[r2SCAN meta-GGA] BaGd2O4 (barium gadolinium oxide) [#62] (remark: without scattering by spins): a-axis lattice thermal conductivity at 300 K (r2SCAN, phonon BTE) = 3.36 W m-1 K-1, κ_ph(300 K) parallel to b from the Peierls–Boltzmann equation at the r²SCAN level = 7.15 W m-1 K-1, κ_ph ∥ c (300 K, BTE, r2SCAN) = 2.99 W m-1 K-1, r2SCAN-BTE orientationally averaged lattice thermal conductivity at 300 K in the isotopically pure limit = 4.54 W m-1 K-1, r2SCAN-BTE phonon thermal conductivity at 300 K, maximised over all directions = 7.15 W m-1 K-1
[r2SCAN meta-GGA] Na3TeF [#221]: a-axis lattice thermal conductivity at 300 K (r2SCAN, phonon BTE) = 1.77 W m-1 K-1, κ_ph(300 K) parallel to b from the Peierls–Boltzmann equation at the r²SCAN level = 1.77 W m-1 K-1, κ_ph ∥ c (300 K, BTE, r2SCAN) = 1.77 W m-1 K-1, phonon mean free path at 50% cumulative lattice thermal conductivity at 300 K (BTE, r2SCAN) = 5.8 nm, r2SCAN-BTE orientationally averaged lattice thermal conductivity at 300 K in the isotopically pure limit = 1.78 W m-1 K-1, four-phonon contribution to the total scattering rate of heat-carrying phonons at 300 K (BTE, r2SCAN) = 18.5 %
[r2SCAN meta-GGA] Ca4HfN4 [P-1]: a-axis lattice thermal conductivity at 300 K (r2SCAN, phonon BTE) = 7.24 W m-1 K-1, κ_ph(300 K) parallel to b from the Peierls–Boltzmann equation at the r²SCAN level = 6.97 W m-1 K-1, κ_ph ∥ c (300 K, BTE, r2SCAN) = 6.04 W m-1 K-1, phonon mean free path at 50% cumulative lattice thermal conductivity at 300 K (BTE, r2SCAN) = 58.0 nm, r2SCAN-BTE orientationally averaged lattice thermal conductivity at 300 K in the isotopically pure limit = 6.89 W m-1 K-1, four-phonon contribution to the total scattering rate of heat-carrying phonons at 300 K (BTE, r2SCAN) = 2.8 %
[r2SCAN meta-GGA] double perovskite Sr2YTaO6: a-axis lattice thermal conductivity at 300 K (r2SCAN, phonon BTE) = 3.08 W m-1 K-1, κ_ph(300 K) parallel to b from the Peierls–Boltzmann equation at the r²SCAN level = 3.04 W m-1 K-1, κ_ph ∥ c (300 K, BTE, r2SCAN) = 3.22 W m-1 K-1, phonon mean free path at 50% cumulative lattice thermal conductivity at 300 K (BTE, r2SCAN) = 25.3 nm, r2SCAN-BTE orientationally averaged lattice thermal conductivity at 300 K in the isotopically pure limit = 3.15 W m-1 K-1, four-phonon contribution to the total scattering rate of heat-carrying phonons at 300 K (BTE, r2SCAN) = 10.1 %
[r2SCAN meta-GGA] Cu2AlBS4 [#82]: a-axis lattice thermal conductivity at 300 K (r2SCAN, phonon BTE) = 6.73 W m-1 K-1, κ_ph(300 K) parallel to b from the Peierls–Boltzmann equation at the r²SCAN level = 6.73 W m-1 K-1, κ_ph ∥ c (300 K, BTE, r2SCAN) = 8.03 W m-1 K-1, phonon mean free path at 50% cumulative lattice thermal conductivity at 300 K (BTE, r2SCAN) = 180.1 nm, r2SCAN-BTE orientationally averaged lattice thermal conductivity at 300 K in the isotopically pure limit = 7.22 W m-1 K-1, four-phonon contribution to the total scattering rate of heat-carrying phonons at 300 K (BTE, r2SCAN) = 9.4 %
[r2SCAN+rVV10] TbScS3 (terbium scandium sulfide) [#62]: a-axis lattice thermal conductivity at 300 K (r2SCAN, phonon BTE) = 2.60 W m-1 K-1, κ_ph(300 K) parallel to b from the Peierls–Boltzmann equation at the r²SCAN level = 2.36 W m-1 K-1, κ_ph ∥ c (300 K, BTE, r2SCAN) = 2.21 W m-1 K-1, phonon mean free path at 50% cumulative lattice thermal conductivity at 300 K (BTE, r2SCAN) = 14.7 nm, r2SCAN-BTE orientationally averaged lattice thermal conductivity at 300 K in the isotopically pure limit = 2.41 W m-1 K-1, four-phonon contribution to the total scattering rate of heat-carrying phonons at 300 K (BTE, r2SCAN) = 14.2 %
[r2SCAN meta-GGA] Sr2TmTaO6 (strontium thulium tantalum oxide) [#14]: a-axis lattice thermal conductivity at 300 K (r2SCAN, phonon BTE) = 3.37 W m-1 K-1, κ_ph(300 K) parallel to b from the Peierls–Boltzmann equation at the r²SCAN level = 3.37 W m-1 K-1, κ_ph ∥ c (300 K, BTE, r2SCAN) = 3.45 W m-1 K-1, phonon mean free path at 50% cumulative lattice thermal conductivity at 300 K (BTE, r2SCAN) = 19.0 nm, r2SCAN-BTE orientationally averaged lattice thermal conductivity at 300 K in the isotopically pure limit = 3.43 W m-1 K-1, four-phonon contribution to the total scattering rate of heat-carrying phonons at 300 K (BTE, r2SCAN) = 10.7 %
[r2SCAN meta-GGA] La3GaO6 (lanthanum gallium oxide) [#36]: a-axis lattice thermal conductivity at 300 K (r2SCAN, phonon BTE) = 3.06 W m-1 K-1, κ_ph(300 K) parallel to b from the Peierls–Boltzmann equation at the r²SCAN level = 2.51 W m-1 K-1, κ_ph ∥ c (300 K, BTE, r2SCAN) = 3.94 W m-1 K-1, phonon mean free path at 50% cumulative lattice thermal conductivity at 300 K (BTE, r2SCAN) = 42.5 nm, r2SCAN-BTE orientationally averaged lattice thermal conductivity at 300 K in the isotopically pure limit = 3.17 W m-1 K-1, four-phonon contribution to the total scattering rate of heat-carrying phonons at 300 K (BTE, r2SCAN) = 6.4 %
[r2SCAN meta-GGA] InVO4-III: a-axis lattice thermal conductivity at 300 K (r2SCAN, phonon BTE) = 14.95 W m-1 K-1, κ_ph(300 K) parallel to b from the Peierls–Boltzmann equation at the r²SCAN level = 9.26 W m-1 K-1, κ_ph ∥ c (300 K, BTE, r2SCAN) = 11.46 W m-1 K-1, phonon mean free path at 50% cumulative lattice thermal conductivity at 300 K (BTE, r2SCAN) = 79.4 nm, r2SCAN-BTE orientationally averaged lattice thermal conductivity at 300 K in the isotopically pure limit = 11.91 W m-1 K-1, four-phonon contribution to the total scattering rate of heat-carrying phonons at 300 K (BTE, r2SCAN) = 6.4 %
[r2SCAN meta-GGA] kesterite Ag2ZnSnTe4: a-axis lattice thermal conductivity at 300 K (r2SCAN, phonon BTE) = 1.73 W m-1 K-1, κ_ph(300 K) parallel to b from the Peierls–Boltzmann equation at the r²SCAN level = 1.73 W m-1 K-1, κ_ph ∥ c (300 K, BTE, r2SCAN) = 1.70 W m-1 K-1, phonon mean free path at 50% cumulative lattice thermal conductivity at 300 K (BTE, r2SCAN) = 114.5 nm, r2SCAN-BTE orientationally averaged lattice thermal conductivity at 300 K in the isotopically pure limit = 1.73 W m-1 K-1, four-phonon contribution to the total scattering rate of heat-carrying phonons at 300 K (BTE, r2SCAN) = 24.9 %
[r2SCAN meta-GGA] CuFeCr4Se8 (copper iron chromium selenide) [#216] (remark: without scattering by electrons or spins): a-axis lattice thermal conductivity at 300 K (r2SCAN, phonon BTE) = 10.00 W m-1 K-1, κ_ph(300 K) parallel to b from the Peierls–Boltzmann equation at the r²SCAN level = 10.00 W m-1 K-1, κ_ph ∥ c (300 K, BTE, r2SCAN) = 10.00 W m-1 K-1, r2SCAN-BTE orientationally averaged lattice thermal conductivity at 300 K in the isotopically pure limit = 10.20 W m-1 K-1, r2SCAN-BTE phonon thermal conductivity at 300 K, maximised over all directions = 10.00 W m-1 K-1
[r2SCAN+rVV10] Mg2SeS [#115]: a-axis lattice thermal conductivity at 300 K (r2SCAN, phonon BTE) = 21.15 W m-1 K-1, κ_ph(300 K) parallel to b from the Peierls–Boltzmann equation at the r²SCAN level = 21.15 W m-1 K-1, κ_ph ∥ c (300 K, BTE, r2SCAN) = 16.52 W m-1 K-1, phonon mean free path at 50% cumulative lattice thermal conductivity at 300 K (BTE, r2SCAN) = 95.6 nm, r2SCAN-BTE orientationally averaged lattice thermal conductivity at 300 K in the isotopically pure limit = 20.99 W m-1 K-1, four-phonon contribution to the total scattering rate of heat-carrying phonons at 300 K (BTE, r2SCAN) = 11.0 %
[r2SCAN meta-GGA] SrP [P-62m]: a-axis lattice thermal conductivity at 300 K (r2SCAN, phonon BTE) = 5.10 W m-1 K-1, κ_ph(300 K) parallel to b from the Peierls–Boltzmann equation at the r²SCAN level = 5.10 W m-1 K-1, κ_ph ∥ c (300 K, BTE, r2SCAN) = 5.54 W m-1 K-1, phonon mean free path at 50% cumulative lattice thermal conductivity at 300 K (BTE, r2SCAN) = 41.3 nm, r2SCAN-BTE orientationally averaged lattice thermal conductivity at 300 K in the isotopically pure limit = 5.27 W m-1 K-1, four-phonon contribution to the total scattering rate of heat-carrying phonons at 300 K (BTE, r2SCAN) = 4.9 %
[r2SCAN+rVV10] RbLiTe (rubidium lithium telluride) [#129]: a-axis lattice thermal conductivity at 300 K (r2SCAN, phonon BTE) = 2.75 W m-1 K-1, κ_ph(300 K) parallel to b from the Peierls–Boltzmann equation at the r²SCAN level = 2.75 W m-1 K-1, κ_ph ∥ c (300 K, BTE, r2SCAN) = 1.22 W m-1 K-1, phonon mean free path at 50% cumulative lattice thermal conductivity at 300 K (BTE, r2SCAN) = 16.2 nm, r2SCAN-BTE orientationally averaged lattice thermal conductivity at 300 K in the isotopically pure limit = 2.29 W m-1 K-1, four-phonon contribution to the total scattering rate of heat-carrying phonons at 300 K (BTE, r2SCAN) = 22.0 %
[r2SCAN meta-GGA] chalcopyrite AgInTe2: a-axis lattice thermal conductivity at 300 K (r2SCAN, phonon BTE) = 1.83 W m-1 K-1, κ_ph(300 K) parallel to b from the Peierls–Boltzmann equation at the r²SCAN level = 1.83 W m-1 K-1, κ_ph ∥ c (300 K, BTE, r2SCAN) = 2.01 W m-1 K-1, phonon mean free path at 50% cumulative lattice thermal conductivity at 300 K (BTE, r2SCAN) = 138.1 nm, r2SCAN-BTE orientationally averaged lattice thermal conductivity at 300 K in the isotopically pure limit = 1.89 W m-1 K-1, four-phonon contribution to the total scattering rate of heat-carrying phonons at 300 K (BTE, r2SCAN) = 30.1 % [measured: thermal conductivity = 0.015 W/(cm K), or 1.5 W/(m K) (chalcopyrite), thermal conductivity = 1.57 W/(m K) (polycrystal, 295 K, less the electrons' part, laser flash)]
[r2SCAN meta-GGA] YZnAsO [#129]: a-axis lattice thermal conductivity at 300 K (r2SCAN, phonon BTE) = 6.54 W m-1 K-1, κ_ph(300 K) parallel to b from the Peierls–Boltzmann equation at the r²SCAN level = 6.54 W m-1 K-1, κ_ph ∥ c (300 K, BTE, r2SCAN) = 3.02 W m-1 K-1, phonon mean free path at 50% cumulative lattice thermal conductivity at 300 K (BTE, r2SCAN) = 15.5 nm, r2SCAN-BTE orientationally averaged lattice thermal conductivity at 300 K in the isotopically pure limit = 5.39 W m-1 K-1, four-phonon contribution to the total scattering rate of heat-carrying phonons at 300 K (BTE, r2SCAN) = 7.9 %
[r2SCAN meta-GGA] NaSi2N3 [#36]: a-axis lattice thermal conductivity at 300 K (r2SCAN, phonon BTE) = 34.16 W m-1 K-1, κ_ph(300 K) parallel to b from the Peierls–Boltzmann equation at the r²SCAN level = 39.92 W m-1 K-1, κ_ph ∥ c (300 K, BTE, r2SCAN) = 42.20 W m-1 K-1, phonon mean free path at 50% cumulative lattice thermal conductivity at 300 K (BTE, r2SCAN) = 189.7 nm, r2SCAN-BTE orientationally averaged lattice thermal conductivity at 300 K in the isotopically pure limit = 38.97 W m-1 K-1, four-phonon contribution to the total scattering rate of heat-carrying phonons at 300 K (BTE, r2SCAN) = 5.0 %
[r2SCAN meta-GGA] Mg4CdTe5 [P3m1]: a-axis lattice thermal conductivity at 300 K (r2SCAN, phonon BTE) = 7.73 W m-1 K-1, κ_ph(300 K) parallel to b from the Peierls–Boltzmann equation at the r²SCAN level = 7.73 W m-1 K-1, κ_ph ∥ c (300 K, BTE, r2SCAN) = 4.41 W m-1 K-1, phonon mean free path at 50% cumulative lattice thermal conductivity at 300 K (BTE, r2SCAN) = 78.7 nm, r2SCAN-BTE orientationally averaged lattice thermal conductivity at 300 K in the isotopically pure limit = 6.89 W m-1 K-1, four-phonon contribution to the total scattering rate of heat-carrying phonons at 300 K (BTE, r2SCAN) = 18.3 %
[r2SCAN meta-GGA] CsGaP (cesium gallium phosphide) [#71] (remark: without scattering by electrons): a-axis lattice thermal conductivity at 300 K (r2SCAN, phonon BTE) = 3.09 W m-1 K-1, κ_ph(300 K) parallel to b from the Peierls–Boltzmann equation at the r²SCAN level = 0.95 W m-1 K-1, κ_ph ∥ c (300 K, BTE, r2SCAN) = 0.61 W m-1 K-1, r2SCAN-BTE orientationally averaged lattice thermal conductivity at 300 K in the isotopically pure limit = 1.56 W m-1 K-1, r2SCAN-BTE phonon thermal conductivity at 300 K, maximised over all directions = 3.09 W m-1 K-1
[r2SCAN meta-GGA] GeSi7 [#215]: a-axis lattice thermal conductivity at 300 K (r2SCAN, phonon BTE) = 68.61 W m-1 K-1, κ_ph(300 K) parallel to b from the Peierls–Boltzmann equation at the r²SCAN level = 68.61 W m-1 K-1, κ_ph ∥ c (300 K, BTE, r2SCAN) = 68.61 W m-1 K-1, phonon mean free path at 50% cumulative lattice thermal conductivity at 300 K (BTE, r2SCAN) = 334.4 nm, r2SCAN-BTE orientationally averaged lattice thermal conductivity at 300 K in the isotopically pure limit = 76.44 W m-1 K-1, r2SCAN four-phonon scattering fraction for heat-carrying modes at 300 K = 5.12 %
[r2SCAN meta-GGA] chalcopyrite BeGeP2: a-axis lattice thermal conductivity at 300 K (r2SCAN, phonon BTE) = 66.40 W m-1 K-1, κ_ph(300 K) parallel to b from the Peierls–Boltzmann equation at the r²SCAN level = 66.40 W m-1 K-1, κ_ph ∥ c (300 K, BTE, r2SCAN) = 69.90 W m-1 K-1, phonon mean free path at 50% cumulative lattice thermal conductivity at 300 K (BTE, r2SCAN) = 523.5 nm, r2SCAN-BTE orientationally averaged lattice thermal conductivity at 300 K in the isotopically pure limit = 80.68 W m-1 K-1, four-phonon contribution to the total scattering rate of heat-carrying phonons at 300 K (BTE, r2SCAN) = 5.4 %
[r2SCAN+rVV10] CaAs (calcium arsenide) [#189]: a-axis lattice thermal conductivity at 300 K (r2SCAN, phonon BTE) = 5.70 W m-1 K-1, κ_ph(300 K) parallel to b from the Peierls–Boltzmann equation at the r²SCAN level = 5.70 W m-1 K-1, κ_ph ∥ c (300 K, BTE, r2SCAN) = 5.42 W m-1 K-1, phonon mean free path at 50% cumulative lattice thermal conductivity at 300 K (BTE, r2SCAN) = 41.4 nm, r2SCAN-BTE orientationally averaged lattice thermal conductivity at 300 K in the isotopically pure limit = 5.64 W m-1 K-1, four-phonon contribution to the total scattering rate of heat-carrying phonons at 300 K (BTE, r2SCAN) = 5.2 %
[r2SCAN meta-GGA] calcite LuBO3: a-axis lattice thermal conductivity at 300 K (r2SCAN, phonon BTE) = 8.59 W m-1 K-1, κ_ph(300 K) parallel to b from the Peierls–Boltzmann equation at the r²SCAN level = 8.59 W m-1 K-1, κ_ph ∥ c (300 K, BTE, r2SCAN) = 9.43 W m-1 K-1, phonon mean free path at 50% cumulative lattice thermal conductivity at 300 K (BTE, r2SCAN) = 51.4 nm, r2SCAN-BTE orientationally averaged lattice thermal conductivity at 300 K in the isotopically pure limit = 9.00 W m-1 K-1, four-phonon contribution to the total scattering rate of heat-carrying phonons at 300 K (BTE, r2SCAN) = 4.9 %
[r2SCAN meta-GGA] Sc3AlO6 [R-3]: a-axis lattice thermal conductivity at 300 K (r2SCAN, phonon BTE) = 18.21 W m-1 K-1, κ_ph(300 K) parallel to b from the Peierls–Boltzmann equation at the r²SCAN level = 18.21 W m-1 K-1, κ_ph ∥ c (300 K, BTE, r2SCAN) = 16.11 W m-1 K-1, phonon mean free path at 50% cumulative lattice thermal conductivity at 300 K (BTE, r2SCAN) = 60.3 nm, r2SCAN-BTE orientationally averaged lattice thermal conductivity at 300 K in the isotopically pure limit = 17.52 W m-1 K-1, four-phonon contribution to the total scattering rate of heat-carrying phonons at 300 K (BTE, r2SCAN) = 2.2 %
[r2SCAN+rVV10] Cu2MgSiTe4 [#121]: a-axis lattice thermal conductivity at 300 K (r2SCAN, phonon BTE) = 6.52 W m-1 K-1, κ_ph(300 K) parallel to b from the Peierls–Boltzmann equation at the r²SCAN level = 6.52 W m-1 K-1, κ_ph ∥ c (300 K, BTE, r2SCAN) = 5.19 W m-1 K-1, phonon mean free path at 50% cumulative lattice thermal conductivity at 300 K (BTE, r2SCAN) = 104.3 nm, r2SCAN-BTE orientationally averaged lattice thermal conductivity at 300 K in the isotopically pure limit = 6.19 W m-1 K-1, four-phonon contribution to the total scattering rate of heat-carrying phonons at 300 K (BTE, r2SCAN) = 17.9 %
[r2SCAN+rVV10] zinc-blende ZnS [#216]: a-axis lattice thermal conductivity at 300 K (r2SCAN, phonon BTE) = 38.64 W m-1 K-1, κ_ph(300 K) parallel to b from the Peierls–Boltzmann equation at the r²SCAN level = 38.64 W m-1 K-1, κ_ph ∥ c (300 K, BTE, r2SCAN) = 38.64 W m-1 K-1, phonon mean free path at 50% cumulative lattice thermal conductivity at 300 K (BTE, r2SCAN) = 303.4 nm, r2SCAN-BTE orientationally averaged lattice thermal conductivity at 300 K in the isotopically pure limit = 44.46 W m-1 K-1, four-phonon contribution to the total scattering rate of heat-carrying phonons at 300 K (BTE, r2SCAN) = 20.4 % [measured: thermal conductivity = 27 W/(m K) (m-ZnS grade)]
[r2SCAN+D4] BiS2 (bismuth sulfide) [#12]: a-axis lattice thermal conductivity at 300 K (r2SCAN, phonon BTE) = 1.70 W m-1 K-1, κ_ph(300 K) parallel to b from the Peierls–Boltzmann equation at the r²SCAN level = 2.64 W m-1 K-1, κ_ph ∥ c (300 K, BTE, r2SCAN) = 1.12 W m-1 K-1, four-phonon contribution to the total scattering rate of heat-carrying phonons at 300 K (BTE, r2SCAN) = 12.0 %, phonon mean free path at 50% cumulative lattice thermal conductivity at 300 K (BTE, r2SCAN) = 19.4 nm, r2SCAN-BTE orientationally averaged lattice thermal conductivity at 300 K in the isotopically pure limit = 1.67 W m-1 K-1
[r2SCAN meta-GGA] EuBr2 [Pnnm] (remark: without scattering by spins): a-axis lattice thermal conductivity at 300 K (r2SCAN, phonon BTE) = 0.55 W m-1 K-1, κ_ph(300 K) parallel to b from the Peierls–Boltzmann equation at the r²SCAN level = 0.67 W m-1 K-1, κ_ph ∥ c (300 K, BTE, r2SCAN) = 0.72 W m-1 K-1, r2SCAN-BTE orientationally averaged lattice thermal conductivity at 300 K in the isotopically pure limit = 0.65 W m-1 K-1, r2SCAN-BTE phonon thermal conductivity at 300 K, maximised over all directions = 0.72 W m-1 K-1
[r2SCAN meta-GGA] Zn2Sn2AsP3 [C2]: a-axis lattice thermal conductivity at 300 K (r2SCAN, phonon BTE) = 26.11 W m-1 K-1, κ_ph(300 K) parallel to b from the Peierls–Boltzmann equation at the r²SCAN level = 24.42 W m-1 K-1, κ_ph ∥ c (300 K, BTE, r2SCAN) = 25.64 W m-1 K-1, phonon mean free path at 50% cumulative lattice thermal conductivity at 300 K (BTE, r2SCAN) = 508.7 nm, r2SCAN-BTE orientationally averaged lattice thermal conductivity at 300 K in the isotopically pure limit = 27.15 W m-1 K-1, four-phonon contribution to the total scattering rate of heat-carrying phonons at 300 K (BTE, r2SCAN) = 9.8 % [measured: ZnSnP1.5As0.5 (alloy, I-42d): thermal conductivity = 2.2 W/(m K) (300 K, flash thermal diffusivity)]
[r2SCAN+rVV10] olivine-type Ca2GeO4: a-axis lattice thermal conductivity at 300 K (r2SCAN, phonon BTE) = 5.57 W m-1 K-1, κ_ph(300 K) parallel to b from the Peierls–Boltzmann equation at the r²SCAN level = 8.66 W m-1 K-1, κ_ph ∥ c (300 K, BTE, r2SCAN) = 8.76 W m-1 K-1, phonon mean free path at 50% cumulative lattice thermal conductivity at 300 K (BTE, r2SCAN) = 54.7 nm, r2SCAN-BTE orientationally averaged lattice thermal conductivity at 300 K in the isotopically pure limit = 7.82 W m-1 K-1, four-phonon contribution to the total scattering rate of heat-carrying phonons at 300 K (BTE, r2SCAN) = 3.3 % [measured: Ca2GeO4 (cunyite, Pnma): thermal conductivity = 0.03 W/(cm K) (298 K, Cr4+-doped laser crystal)]
[r2SCAN meta-GGA] AgHg2InTe4 (silver mercury indium telluride) [#121] (remark: without scattering by electrons): a-axis lattice thermal conductivity at 300 K (r2SCAN, phonon BTE) = 0.84 W m-1 K-1, κ_ph(300 K) parallel to b from the Peierls–Boltzmann equation at the r²SCAN level = 0.84 W m-1 K-1, κ_ph ∥ c (300 K, BTE, r2SCAN) = 0.78 W m-1 K-1, r2SCAN-BTE orientationally averaged lattice thermal conductivity at 300 K in the isotopically pure limit = 0.82 W m-1 K-1, r2SCAN-BTE phonon thermal conductivity at 300 K, maximised over all directions = 0.84 W m-1 K-1
[r2SCAN meta-GGA] Zn2OS [I-42d]: a-axis lattice thermal conductivity at 300 K (r2SCAN, phonon BTE) = 20.62 W m-1 K-1, κ_ph(300 K) parallel to b from the Peierls–Boltzmann equation at the r²SCAN level = 20.62 W m-1 K-1, κ_ph ∥ c (300 K, BTE, r2SCAN) = 22.01 W m-1 K-1, phonon mean free path at 50% cumulative lattice thermal conductivity at 300 K (BTE, r2SCAN) = 183.2 nm, r2SCAN-BTE orientationally averaged lattice thermal conductivity at 300 K in the isotopically pure limit = 22.34 W m-1 K-1, four-phonon contribution to the total scattering rate of heat-carrying phonons at 300 K (BTE, r2SCAN) = 11.5 %